First-principles data

PET-MAD-S 1.6+D3(BJ) (machine-learned potential) predicts that the (110) surface of zinc-blende BeS (F-43m) (20.7 Å film) has a surface energy of 0.89 J/m².
PBE gives the CaGa₂C₂ (110) surface (P2/m) (slab thickness = 5.1 Å) a mean distance to the nearest neighbour of 2.091 Å, a distance between the film's outermost nuclei of 2.724 Å and a shortest distance between two atoms of 1.922 Å.
PBE predicts that the CaAg (010) surface (Cmcm) (slab thickness = 22.8 Å) has a mean distance to the nearest neighbour of 3.031 Å, a distance between the film's outermost nuclei of 20.23 Å and a shortest distance between two atoms of 2.875 Å.
PBE gives NaAlGe (P4/nmm) a density of states within about 0.4 eV of the Fermi level of 0.161 states/eV per atom.
PBE predicts that the SnF₂ (001) surface (P4₁2₁2) (slab thickness = 10.6 Å) has a surface energy of 0.14 J/m².
PBE+D3 predicts that InGaAlN₃ (P3m1) has a mean electron mass of 0.13 electron masses.
rev-vdW-DF2 gives a neutral Te antisite on the Nb site in NbWSe₂Te₂ (P3m1) (24-atom supercell, elemental reference states) a defect formation energy of 3.45 eV.
optB86b-vdW gives an isolated sheet of SnGeSe₄ (P2/m) (4-layer slab) a calculated band gap of 0.00 eV.
SevenNet-0+D3(BJ) (machine-learned potential) predicts that Bi₂O₂Se (I4/mmm) has an energy of formation of -1.11 eV per atom. Measurements on it find a formation enthalpy of -438 kJ/mol (give or take 0.035, at 298 K, from decomposition pressures).
PBE predicts that the (010) surface of ScNbSi2 (Pmn21) (6.9 Å film) has a mean distance to the nearest neighbour of 2.493 Å, a distance between the film's outermost nuclei of 5.305 Å and a shortest distance between two atoms of 2.400 Å.
LDA gives an isolated sheet of MoSeTe (Cm) (3-layer slab) (remark: doubtful) an ionization potential of 4.46 eV.
PBE+D3(BJ) gives AlIn2Ga9Se12 (P31m) an energy of formation of -0.55 eV per atom.
vdW-DF2 predicts that the gray As (112̄0) surface (R3̄m) (slab thickness = 5.7 Å) (remark: doubtful: it includes the strain energy of another functional's geometry) has a surface energy of 0.51 J/m².
r²SCAN predicts that the (100) surface of RuNiSi2 (P21) (13.7 Å film) has a calculated band gap of 0.00 eV.
LDA predicts that an isolated sheet of TaMoSe₄ (Pmmn) (1-layer) has a work function of 5.65 eV.
PBE predicts that the PbSn₂SSe₂ (101̄0) surface (P3̄m1) (slab thickness = 10.9 Å) has an electron affinity of 4.21 eV.
LDA predicts that Li₂ScTa (Pmm2) has a lattice constant a of 2.714 Å, a lattice constant b of 5.241 Å and a lattice constant c of 5.006 Å.
PBE+D3(BJ) predicts that the Mg₂Sn₃O₈ (100) surface (C2/m) (slab thickness = 4.9 Å) has an electron affinity of 3.32 eV.
PW91 gives an Au-for-Pb substitution in Pb₂SnS₃ (P3̄m1) (1-in-8 replacement) (remark: doubtful: it includes the strain energy of another functional's geometry) a substitution energy of 2.34 eV.
rev-vdW-DF2 gives the B27-TiB (001) surface (slab thickness = 9.0 Å) (remark: doubtful: it includes the strain energy of another functional's geometry) a surface energy of 3.43 J/m².
PBEsol predicts that CoZnTe₂ (P3̄m1) (remark: without LO-TO splitting) has a top optical phonon of 203 cm⁻¹.
PBE gives LiPSe2 (Cc) (under +2.4% of biaxial strain in the (100) plane (on the ordered crystal's own axes)) a lattice constant a of 12.27 Å, a lattice constant b of 5.703 Å and a lattice constant c of 5.667 Å.
PBE predicts that the YAuSn (101̄0) surface (P6₃mc) (slab thickness = 12.2 Å) has a surface energy of 1.22 J/m².
PBEsol predicts that a Ni-for-Fe substitution in Heusler Co₂FeSi (1-in-8 replacement) has a lattice constant a of 5.540 Å, a mean distance from the doped site to its 8 nearest neighbours of 2.448 Å and a change in volume per atom of -0.458 %.
PBE predicts that the NiSi (010) surface (Pmmn) (slab thickness = 9.9 Å) has a surface energy of 1.60 J/m².
r²SCAN gives SnSi₅Ge₆ (Pm) a lattice constant a of 6.914 Å, a lattice constant b of 3.984 Å and a lattice constant c of 9.761 Å.
PET-OMat-S (machine-learned potential) gives the (110) surface of Mn2ZnAl (P4/mmm) (5.8 Å film) a surface energy of 1.67 J/m².
PBEsol predicts that GaAlSe₃ (Cc) has a mean electron mass of 0.16 electron masses.
r²SCAN gives HfGeO4 (Ima2) a mean electron mass of 0.77 electron masses.
r²SCAN predicts that PbZnS₂ (Cm) has a calculated smallest direct gap of 1.923 eV.
MEAM (force field) predicts that the face-centered cubic Pd (001) surface (slab thickness = 9.7 Å) has a surface energy of 1.73 J/m². Measurements on Pd (fcc, Fm-3m) find a mean surface energy of 2.1 J/m².
PBE+D3(BJ) predicts that a sheet of CdCl2 (R-3m) (1 layer) has an energy of formation of -1.13 eV per atom.